Ca2Mn3O8 (space group C2/m) was studied in derived from a Pourbaix diagram (r2SCAN+rVV10, with tabulated energies of ions and oxides), where its highest energy above the Pourbaix hull per Mn atom at pH 14 for potentials from 0.6 to 1.5 V equals 0.52 eV.